{"compound": "ZnBi", "space_group": "Pbca", "system": "+1.5% biaxial strain in the (001) plane", "method": "DFT-PBEsol", "lattice constant a [Å]": 6.474, "lattice constant b [Å]": 8.065, "lattice constant c [Å]": 8.179, "density [g/cm³]": 8.534, "mean distance to the nearest neighbour [Å]": 2.695, "shortest distance from Bi to its first shell of neighbours [Å]": 2.741}
{"compound": "Li₄NiHg₂Sn intermetallic", "space_group": "#160", "system": "under uniaxial strain of +1.6% in the [0001] direction, other dimensions fixed", "method": "LAK", "density of states within about 0.2 eV of the Fermi level [states/eV per atom]": 0.322}
{"compound": "GaBPSb", "space_group": "R3m", "method": "optB88-vdW", "volume [Å³ per atom]": 19.5}
{"compound": "zircon-type lanthanum vanadate", "system": "+2% biaxial strain parallel to (100)", "method": "DFT-PBE", "calculated band gap [eV]": 2.90, "experimental value": "unstrained LaVO4 (monoclinic monazite, P21/c): band gap 3.5 eV (powder)"}
{"compound": "Li4AlGa3O8", "space_group": "P1", "system": "-1.2% biaxial strain in the (001) plane", "method": "HSE06@PBE", "calculated smallest direct gap [eV]": 5.483}
{"compound": "γ-copper iodide", "space_group": "#216", "method": "DFT (r2SCAN)", "hole mass (harmonic mean over directions) [m_e]": 0.481, "experimental value": "hole mass 1.4 m_e (γ)"}
{"compound": "TaWS2Se2", "system": "sheet, +0.8% uniaxial strain in its plane, at right angles to a shortest lattice vector", "method": "PBE+SOC", "remark": "doubtful", "work function [eV]": 5.51}
{"compound": "MgZn₅O₆ (magnesium zinc oxide)", "space_group": "#156", "system": "+1% biaxial strain parallel to (0001)", "method": "DFT-PBE", "lattice constant a [Å]": 3.324, "lattice constant c [Å]": 15.67, "density [g/cm³]": 4.952, "mean distance to the nearest neighbour [Å]": 2.008, "shortest distance from Mg to its first shell of neighbours [Å]": 1.996, "longest distance from Mg to its first shell of neighbours [Å]": 2.003}
{"compound": "spinel CoNi₂O₄", "space_group": "#227", "method": "DFT-PBEsol", "remark": "doubtful", "net magnetic moment [μB per atom]": 0.14}
{"compound": "HgZnSeTe", "space_group": "#160", "system": "(0001)-plane biaxial strain: +2.4%, cell clamped out of plane", "method": "PET-OMAD-S+D3(BJ) (machine-learned potential)", "energy relative to the unstrained cell [meV/atom]": 11.70, "mean in-plane stress, positive in tension [GPa]": 2.680}
{"compound": "In₂NAs", "space_group": "#156", "system": "-1% biaxial strain parallel to (0001)", "method": "DFT (r2SCAN)", "density of states within about 0.2 eV of the Fermi level [states/eV per atom]": 0.177}
{"compound": "BaCd₂P₂ (barium cadmium phosphide)", "space_group": "#164", "method": "PBE0", "calculated band gap [eV]": 1.91, "experimental value": "band gap 1.46 eV (powder, photoluminescence)"}
{"compound": "GaAlAsSb", "space_group": "#156", "method": "MS2", "hole mass (harmonic mean over directions) [m_e]": 0.174}
{"compound": "ZrTiSi2", "space_group": "Pmn21", "system": "-3% uniaxial strain along [010]", "method": "DFT (r2SCAN)", "energy relative to the unstrained cell [meV/atom]": 8.961, "uniaxial stress, positive in tension [GPa]": -5.773}
{"compound": "W2GeSi3", "space_group": "Amm2", "system": "+2% uniaxial strain along [100]", "method": "DFT-PBE", "volume [Å³ per atom]": 14.3}
{"compound": "NbSiC₂", "space_group": "#156", "method": "SevenNet-0 (machine-learned potential)", "bulk modulus [GPa]": 207}